rhombohedral Sc3InO (R-3m), S_{O}, site fraction 1/7 | DFT (r2SCAN) | electronic density of states near the Fermi level (within about 0.4 eV): 0.702 states/eV per atom
Fe2ZnAl (P4/mmm) | DFT-PBEsol | volume per atom: 12.1 Å³ per atom
tetragonal ScAlGe (P4/nmm), Sc_{i}[0], supercell of 24 atoms | DFT (LDA) | electronic density of states near the Fermi level (within about 0.4 eV): 0.558 states/eV per atom
tetragonal K2MgCl2I2 (I4/mmm), V_{K}[0], supercell of 35 atoms | DFT (LDA) (remark: doubtful: the moment doesn't fit the electron count, so bands are partly filled on this k-mesh) | net spin magnetisation per cell: 0.838 Bohr magnetons | largest local magnetic moment (spin contribution): 0.123 Bohr magnetons
orthorhombic Zr3Ni4Si4 (Immm), V_{Zr}[0] (12-fold site), supercell of 33 atoms | hybrid DFT (HSE06) | electronic density of states near the Fermi level (within about 0.4 eV): 0.351 states/eV per atom
orthorhombic GaAlB2As4 (Amm2), In_{Al}, site fraction 1/4 | hybrid DFT (HSE06) (remark: doubtful: it includes the strain energy of another functional's geometry) | substitution energy: 1.18 eV
trigonal KAgRuF6 (P312) | DFT (r2SCAN) | unit-cell edge length a: 6.010 Å | c-axis length: 5.020 Å
C11b Ti2Pd(101) surface, 11.8 Å thick film | DFT (r2SCAN) | work function: 3.24 eV
GeSiO4 (Cc) | MACE-MPA-0+D3(BJ) (machine-learned potential) | E_f: -2.38 eV/atom
tetragonal MoRh3Zn2(101) surface (P4/mmm), 8.2 Å thick film | DFT-PBEsol | surface energy: 2.45 J/m²
orthorhombic Ga3AlN2P2 (Amm2), Al_{Ga}[0] (site 2 of 2), supercell of 32 atoms | DFT (r2SCAN) | average displacement of first-nearest-neighbor atoms away from the defect site: -0.038 Å | maximum change in position of a host atom: 0.043 Å
tetragonal Tl2SeI4(101) surface (I4/mmm), 17.6 Å thick film | DFT-PBEsol | theoretical min. direct gap: 1.111 eV
SrPuO4 (R-3m) | DFT-PBEsol | unit-cell edge length a: 3.890 Å | c-axis length: 18.19 Å
Heusler MnRu2Sn | DFT (r2SCAN) (remark: not the ground state) | unit-cell edge length a: 6.203 Å | mass density: 10.46 g cm⁻³ | average nearest-neighbor distance: 2.686 Å | shortest interatomic distance d_min: 2.686 Å [observed: a = 6.201 Å (15 K, neutron powder diffraction)]
hexagonal Ti3In3Al2(10-10) surface (P-62m), 12.8 Å thick film | AM05 | work function: 3.53 eV
monoclinic HfZr2TiO8 (C2/m), V_{Zr}[0], supercell of 36 atoms | DFT (r2SCAN) | net spin magnetisation per cell: 4 Bohr magnetons | largest local magnetic moment (spin contribution): 1.062 Bohr magnetons
monoclinic CaSb2F12 (C2), 2D sheet, 2-layer-thick film | rVV10 | theoretical min. direct gap: 4.363 eV
trigonal Y3AsTe2 (P-3m1), La_{Y} (next to 3 As and 3 Te), site fraction 1/12 | DFT (r2SCAN) | unit-cell edge length a: 4.272 Å | c-axis length: 10.69 Å | mean dopant–neighbour distance over the 6 closest atoms: 3.104 Å | per-atom volume change ΔV/V_0: 1.468 %
tetragonal Ir2PtCo3 (P4/mmm) | DFT (r2SCAN) (remark: doubtful) | volume per atom: 13.2 Å³ per atom
orthorhombic HfCrAl4 (Pmma) | MACE-MPA-0 (machine-learned potential) | E_f: -0.12 eV/atom
zinc blende GaSb (F-43m), Rh_{Ga}, site fraction 1/16 | r2SCAN+D3(BJ) | substitution energy: 1.39 eV
Sr5Ir3O12 (P-62m), Mo substituting for Ir, 1 in 6 | r2SCAN+D3(BJ) | spin polarisation in the vicinity of the Fermi level: -10.13 % | net spin magnetisation per cell: 1.188 Bohr magnetons | largest local magnetic moment (spin contribution): 0.848 Bohr magnetons
Pb3SnSe4, thin (110)-oriented layer, thickness ≈ 12 Å, indexed as {100} in the underlying cubic cell, Ge substituted for the outermost Sn | DFT-PBEsol | ionization potential (IP): 4.46 eV
Ga2Se2Te (I41md), As substituting for Te, 1 in 6 | DFT-PBEsol | substitution energy: 1.34 eV